Simulation summary

| Compound | Space group | Case | expt. | Functional | Remark | Result |
|---|---|---|---|---|---|---|
| C6H18Cr2N12 | R-3 | - | - | SOGGA11 | doubtful | electron effective mass m* 8.18 m_0 |
| C₄H₄N₈ | P2₁/c | at 4 gigapascals | - | HISS | - | theoretical band-gap energy 3.55 eV |
| AuHg₂AlS₄ | I-42m | - | - | HSE06 | - | theoretical band-gap energy 0.97 eV |
| Ca₂SnO₄ | Fddd | - | Ca2SnO4 (Pbam): volume 13.02 Å³/atom (diffraction) | SG4 | - | V/N 15.2 Å^3/atom |
| NaIn₃As₂S₂ | P-4m2 | - | - | PBEsol | - | crystallographic density D_x 4.397 g/cc; mean nearest-neighbour (NN) spacing 2.577 angstrom; cell parameter a 4.191 angstrom; lattice parameter c 12.51 angstrom; average distance from the Na site to its 4 nearest neighbors 2.737 angstrom |
| Mn₄Co₈Pb₃Si | R-3m | - | - | r2SCAN | - | heat of formation 0.04 eV atom⁻¹ |
| Au₃Sn | Fm-3m | - | - | SCAN | - | V/N 18.8 Å^3/atom |
| Hf2Ti2Si3 | C2/m | - | - | MACE-MPA-0 (machine-learned potential) | - | Voigt–Reuss–Hill shear modulus 67.52 GPa; Hill Young's modulus E_H 174.8 GPa; Poisson's ratio (Voigt–Reuss–Hill average) 0.294; aggregate compressional wave velocity V_P 5.479 km/s; shear sound speed (polycrystalline) 2.959 km/s; θ_D from elastic constants 386.1 K |
| RuAgF₆ | R-3 | ε_[0001] = +2.4%, uniaxial | - | r2SCAN | - | magnetic moment per atom 0.38 μB per atom |
| Hf₆Co₄Cu₅Au | Amm2 | ε = -2.4% along [001], all other strain components zero | - | CHGNet 0.3.0 (machine-learned potential) | - | strain energy E_s 4.659 meV atom⁻¹; σ_uniaxial (tensile > 0) -4.031 GPa |
| ZrSeTe | P2₁/m | at 4 gigapascals | - | rev-vdW-DF2 | - | V/N 25.2 Å^3/atom |
| CsInCdCl6 | P312 | - | - | HSE06 | doubtful | reciprocal of the direction-averaged inverse hole effective mass 4.558 m_0 |
| MgNbCo4Ga2 | P4/mmm | - | - | MACE-MPA-0 (machine-learned potential) | - | bulk modulus B 149 GPa |
| PbCd2Se3 | P21/m | - | - | PBEsol | - | heat of formation -0.43 eV atom⁻¹ |
| C₁₀H₆As₄Se₄ | Fmmm | - | - | SCAN+rVV10 | - | V/N 17.2 Å^3/atom |
| Fe₅Cd | Cmmm | cell parameters taken from Fe₅Zn | - | vdW-DF-cx | - | average DOS within approximately ±0.2 eV of the Fermi level 0.829 states/eV per atom; degree of spin polarisation around E_F -10.18 %; largest local spin magnetic moment μ_spin 2.257 μ_B |
| Sr₂Mg₂SiGe | Pmc2₁ | - | - | PBEsol | doubtful | refractive index at 589 nm 4.021 |
| NbMnPt₄Al₂ | P4/mmm | - | - | r2SCAN | not the ground state; doubtful: it includes the strain energy of another functional's geometry | heat of formation -0.77 eV atom⁻¹ |
| Ir₂Bi₅O₁₂ | C2/m | under +2.25% shear between [001] and [010] | - | r2SCAN | - | average DOS within approximately ±0.4 eV of the Fermi level 0.296 states/eV per atom; strain energy E_s 0.997 meV atom⁻¹; shear stress τ 0.978 GPa |
| Pb₃O₄ | Pbam | at 6 gigapascals | Pb3O4 (red lead, P42/mbc) at ambient pressure: band gap 2.14 eV | LDA | - | theoretical band-gap energy 0.93 eV |
| Ag2In5 | C2/m | on the lattice of Cu2In5 | - | OFR2 | - | theoretical band-gap energy 0.00 eV |
| TiWMoCo | Imm2 | ε_[010] = +1%, uniaxial | - | PBEsol | - | V/N 14.3 Å^3/atom |
| Pb₃STe₂ | P-3m1 | - | - | PET-OMat-S (machine-learned potential) | - | V/N 32.4 Å^3/atom |
| Sr₃Mg₂Bi₄ | C2/m | - | - | MACE-MPA-0 (machine-learned potential) | - | heat of formation -0.69 eV atom⁻¹ |
| C₄H₁₂F₄O₂S₂Sn₂ | P-1 | at 1.5 gigapascals | - | r²SCAN+D3(BJ)-ATM | - | theoretical lowest direct band-gap energy E_dir 4.531 eV |
| ordered Mg₀.₅Cd₀.₅B₂ | Cm | - | - | r²SCAN-L | doubtful: it includes the strain energy of another functional's geometry | energy relative to the Pmmm ordering -4.655 meV atom⁻¹ |
| Sb₂Se₂Te | R-3m | ε_[11-20] = -2%, uniaxial | unstrained Sb2Se2Te (R3m): volume 28.79 Å³/atom (diffraction) | LDA | - | V/N 26.9 Å^3/atom |
| Ag₂CuF₄ | Cmce | - | - | PBEsol+DMFT | - | largest local d moment surviving at long times in the paramagnet 0.938 μ_B; max. d-shell μ_inst 0.981 μ_B |
| HfZrVTe6 | Cm | spins ferromagnetic | - | HSE06+D3(BJ) | - | largest local spin magnetic moment μ_spin 1.979 μ_B |
| SnMgSe₂ | Pmc2₁ | - | - | HSE06 | - | theoretical band-gap energy 2.46 eV |
| WRu | Pm-3m | - | - | r2SCAN | - | crystallographic density D_x 15.74 g/cc; mean nearest-neighbour (NN) spacing 2.692 angstrom; cell parameter a 3.109 angstrom; average distance from the W site to its 8 nearest neighbors 2.692 angstrom |
| PbCd₂ZnSe₄ | P1 | P1 chemical order, 54% hetero-pairs | - | PBEsol | - | relative energy taking the Cm atomic ordering with 46% unlike-species pairs as zero -14.14 meV atom⁻¹ |